Simulation summary

Within PET-OMat-S (machine-learned potential), Zr₄SiGe₃ (Pmm2) is found to have an atomic volume of 21 Å³/atom.

Within PBE+U, Li₃Fe₄SbO₈ (C2/m) is found to have a lattice parameter a of 10.35 Å, a b-axis length of 6.282 Å, a c-axis lattice parameter of 6.299 Å and a lattice parameter β (conventional cell) of 125.8 degrees.

SnZn4S3Se2 (R3m) was studied in PET-MAD-S 1.6+D3(BJ) (machine-learned potential) (remark: without LO-TO splitting), where its ω_max(Γ) equals 335 1/cm.

Sr₂HfRuO₆ (I4/m) was studied in DFT (PBEsol), where its atomic volume equals 13 Å³/atom.

IrPtNi₂Si₄ (Pm) (+2.4% (100) biaxial strain, out-of-plane dimension fixed) was studied in DFT (PBEsol), where its computed E_gap equals 0.0 eV.

Within DFT-LDA, InBPAs (R3m) is found to have a formation energy of 0.0 eV per atom.

Within DFT (PBE), CdMg (P6̄m2) (using the CdZn cell parameters) is found to have a Debye temperature derived from elastic moduli of 271.5 K.

Within DFT (PBEsol), ScHfMo₂Ga₂ (Amm2) (under uniaxial strain of +3% in the [010] direction) is found to have a d_max from Mo to its first coordination shell of 3.082 Å and an average strain perpendicular to the loading direction of -0.849 %.

Nb2CSi (Pmmn) (at 16 GPa) was studied in r2SCAN meta-GGA, where its atomic volume equals 13 Å³/atom.

Pb₂BiNbO₆ (Pmm2) was studied in HSEsol, where its computed E_gap equals 2.2 eV.

Within DFT (PBE), Mn₅FeSn₂ (Amm2) is found to have an atomic volume of 14 Å³/atom.

Within DFT (PBE), TiVGe₂ (R3̄m) is found to have a formation energy of -0.2 eV per atom.

CuZr (Pm3̄m) (under uniaxial strain of +1% in the [110] direction) was studied in revPBE, where its electronic density of states near the Fermi level (within about 0.2 eV) equals 1.398 states/eV per atom and its ⟨vF⟩ equals 2.930 10⁵ m/s.

Within DFT (PBEsol), In₃GaO₆ (R3) is found to have a lattice parameter a of 5.392 Å, a c-axis lattice parameter of 14.23 Å, a ρ of 7.093 g cm⁻³ and a mean distance to the closest neighbouring atom of 2.050 Å.

Within HSE06 hybrid DFT, Ga₇P₂As₅ (R3m) (using the In₇P₂As₅ cell parameters) is found to have a computed E_gap of 0.0 eV.

Zr3VN4 (Pm-3m) (+1% biaxial strain in the (001) plane, other dimensions held) was studied in DFT (PBE), where its magnetization M equals 0.0 μB/atom.

monoclinic NaOH (P21/m) (-2% biaxial strain in the (001) plane) was studied in r2SCAN meta-GGA (remark: doubtful), where its hole effective mass mh* harmonically averaged over directions equals 1.478 m0.

Within PBE+D3, LiAgClBr (P4/mmm) (biaxially strained by +1.2% in the (100) plane) is found to have a computed Eg (direct) of 3.218 eV.

Measurements on VN (Fm-3m) find a volume of 8.82 Å³/atom (293 K, diffraction). vanadium mononitride (P4/nmm) was studied in SevenNet-l3i5 (machine-learned potential), where its atomic volume equals 9 Å³/atom.

Rb₂AuCuO₂ (C2/m) (using the Cs₂AuCuO₂ cell parameters) was studied in DFT (PBEsol), where its computed Eg (direct) equals 1.111 eV.

Within PET-OMat-S (machine-learned potential), HfRuVN₃ (I4mm) is found to have a formation energy of -0.8 eV per atom.

As measured, unstrained AgCrS2 (R3m) has a volume of 17.93 Å³/atom (4 K, diffraction). Within PET-OMat-S (machine-learned potential), silver chromium disulfide (R3m) (biaxially strained by -4.5% in the (0001) plane) is found to have an atomic volume of 17 Å³/atom.

InAl2N2As (I-4m2) was studied in PET-OMAD-S (machine-learned potential), where its formation energy equals -0.4 eV per atom.

W₃Ru₃P₂ (Pm) was studied in PET-OMat-S (machine-learned potential), where its arithmetic mean of the Voigt and Reuss shear moduli equals 89.78 GPa, its E_Hill equals 239.1 GPa, its Voigt-Reuss-Hill Poisson ratio ν_VRH equals 0.332, its aggregate compressional wave velocity VP equals 5.221 km/s, its isotropic aggregate VS equals 2.621 km/s and its Debye temperature derived from elastic moduli equals 358.4 K.

Bi₆Se₂Te₇ (C2/m) was studied in r2SCAN+rVV10 (remark: doubtful: it includes the strain energy of another functional's geometry), where its formation energy equals -0.3 eV per atom.

Hf₂TiTaSi₄ (Pmm2) was studied in MACE-MPA-0 (machine-learned potential), where its atomic volume equals 17 Å³/atom.

O3-sodium chromite (R3̄m) (using the NaNiO₂ cell parameters) was studied in DFT (PBEsol), where its magnetization M equals 0.8 μB/atom.

Within r2SCAN meta-GGA, HgZn₅Se₆ (Pm) (biaxially strained by +2% in the (001) plane) is found to have a lattice parameter a of 7.188 Å, a b-axis length of 4.140 Å, a c-axis lattice parameter of 9.843 Å, a ρ of 5.677 g cm⁻³, a mean distance to the closest neighbouring atom of 2.476 Å and a shortest Hg nearest-neighbour distance of 2.647 Å.

Experiment gives KCl (Fm-3m) a volume of 30.94 Å³/atom (diffraction). Within r2SCAN meta-GGA, B2 KCl (Pm-3m) is found to have an atomic volume of 27 Å³/atom.

SrZn₄S₅ (R3̄m) was studied in PET-OMAD-S (machine-learned potential), where its formation energy equals -0.8 eV per atom.

Within PET-MAD-S 1.6 (machine-learned potential), TiSn₃O₈ (Immm) (ε = -4.5% along [100], all other strain components zero) (remark: without LO-TO splitting) is found to have an ω_max(Γ) of 825 1/cm.

CdHgSSe (P3m1) was studied in PET-MAD-S 1.6+D3(BJ) (machine-learned potential), where its formation energy equals -0.5 eV per atom.